Calculated properties

When Ag2Cs3Cl2Br3 in I4/mmm (-2% uniaxial strain parallel to [110]) is calculated with HSE06, the computed direct band gap is 3.945 eV.
When Ti2ZrSe6 in R-3 (+4.5% equibiaxial strain in (0001), other strain components zero) is calculated with r2SCAN+rVV10, the computed direct band gap is 0.381 eV.
We ran HISS+SOC on ZnAg2GeTe4 in I-4 and found that its computed direct band gap is 1.067 eV.
We ran vdW-DF3-opt2 on CaAl2S4 (calcium thioaluminate) in R-3m (shear strain of +4.5% between the [1-100] and [0001] directions) and found that its computed direct band gap is 1.547 eV. In the lab, unstrained CaAl2S4 (Fddd) shows a band gap of 4.83 eV (single crystal, 13 K, optical absorption).
We ran r2SCAN on GaNaAs in C2/m (under 6 GPa) and found that its computed direct band gap is 1.155 eV.
We ran HSE06 on γ-GeSe in P63mc and found that its computed direct band gap is 0.416 eV. Experimentally, GeSe (Pnma) has a smallest direct gap of 1.15 eV (single crystal, room-temperature absorption).
When ZnMgO2 in P3m1 is calculated with mTASK, the computed direct band gap is 3.517 eV. In the lab, ZnMgO2 (alloy, P63mc) shows a band gap of 4.5 eV (film).
We ran PBEsol0 on InGaZnO4 (IGZO) in R3m and found that its computed direct band gap is 3.623 eV. As measured, InGaZnO4 (R-3m) has a band gap of 3.5 eV (single crystal).
When Hf2TiZrO8 in Immm is calculated with HSE06, the computed direct band gap is 4.296 eV.
When ZnCd2CaSe4 in R3m is calculated with GW (G0W0 from r2SCAN), the computed direct band gap is 1.941 eV.
We ran M05-2X on Li2SnF6 (lithium hexafluorostannate) in P-31m and found that its computed direct band gap is 12.14 eV.
We ran CAM-B3LYP on Mg2LaZnP3 in P63/mmc and found that its computed direct band gap is 4.817 eV.
We ran HISS on Ga5PAs2Sb2 in R3m and found that its computed direct band gap is 0.513 eV.
We ran DD-r2SCANH on dehydroxylated pyrophyllite (Al2Si4O11) in P-1 (-1.5% uniaxial strain along [010]) and found that its computed direct band gap is 8.789 eV.
We ran HSE06+D3(BJ) on PtTiZrS6 in P3m1 and found that its computed direct band gap is 0.817 eV, its harmonic mean of the directional hole effective masses is 0.628 m_e, its Voigt–Reuss–Hill shear modulus is 39.06 GPa, its Young's modulus (Voigt–Reuss–Hill average) is 94.24 GPa, its elastic stiffness constant C11 is 177.8 GPa and its elastic stiffness constant C12 is 41.19 GPa.
When SnPb2I6 in R-3m is calculated with r2SCAN, the computed direct band gap is 2.299 eV.
We ran r2SCAN on CaSrBa2Te4 in P2/m and found that its computed direct band gap is 1.948 eV.
We ran HSE06 on Sc2InGaN4 in P2/m and found that its computed direct band gap is 3.050 eV.
We ran HSE12s on Ga3InN4 in P-4m2 and found that its computed direct band gap is 2.188 eV. Experimentally, In0.25Ga0.75N (alloy, wurtzite, P63mc) has a band gap of 2.71 eV (film, spectroscopic ellipsometry).
When InAlSSe in Pm is calculated with HSE06+D3(BJ), the computed direct band gap is 1.962 eV.
We ran HSE06 on Ca5Se4Te in Immm and found that its computed direct band gap is 2.789 eV, its harmonic mean of the directional hole effective masses is 0.426 m_e, its Voigt–Reuss–Hill shear modulus is 32.35 GPa, its Young's modulus (Voigt–Reuss–Hill average) is 79.18 GPa, its ν (Hill average) is 0.224 and its longitudinal sound speed in the polycrystalline material is 4.832 km/s.
We ran PBEsol on Hg3Cd5S8 in R3m and found that its computed direct band gap is 0.263 eV.
When Ge5Si3 in P-43m is calculated with HSE06, the computed direct band gap is 1.093 eV.
When CaSr2BaTe4 in P2/m is calculated with rev-vdW-DF2, the computed direct band gap is 1.562 eV.
We ran HSEsol on HgAlTlSnBr4 in Cm and found that its computed direct band gap is 1.509 eV.
We ran HSE06 on In2Pb3O5Se in P4/mmm and found that its computed direct band gap is 1.382 eV.
We ran PBE0 on ScKFr2Br2Cl4 in I4/mmm and found that its computed direct band gap is 5.991 eV.
We ran r2SCAN on Cu2Ga2STe3 in C2 (+1.8% shear strain between [100] and [010]) and found that its computed direct band gap is 0.760 eV.
When SnAlRe in I4mm is calculated with SCAN, the computed direct band gap is 1.087 eV.
When AlScN2 in P-4m2 (under 3 GPa) is calculated with GW (G0W0 from PBE), the computed direct band gap is 4.200 eV.
When CdCN2 (cadmium cyanamide) in R-3m (under biaxial strain of -1% in the (0001) plane) is calculated with evGW0@r2SCAN, the computed direct band gap is 4.152 eV.
When Ta2O5 in C2/m is calculated with rVV10 (remark: doubtful: a label or description may not fit the structure that was computed), the computed direct band gap is 3.432 eV. In the lab, Ta2O5 (Amm2) shows a band gap of 4.0 eV (powder, diffuse reflectance).